We ran PBEsol on Sr2IrO3 (Immm) and found that its volume is 14.8 Å³/atom.
We ran PBEsol+U on hexagonal ErSi₂ (remark: not the ground state; doubtful: the run may have ended in a false, metastable or unconverged electronic or spin state) and found that its volume is 18.6 Å³/atom.
We ran r²SCAN+rVV10+SOC on hexagonal WSi2 (P6222) (-0.5% uniaxial strain along [1-100]) and found that its volume is 13.2 Å³/atom. When unstrained WSi2 (I4/mmm) is measured, the volume is 13.48 Å³/atom (diffraction).
When Ti₂TaW₂N₅ (No. 156) is calculated with MACE-MPA-0 (machine-learned potential), the volume is 10.0 Å³/atom.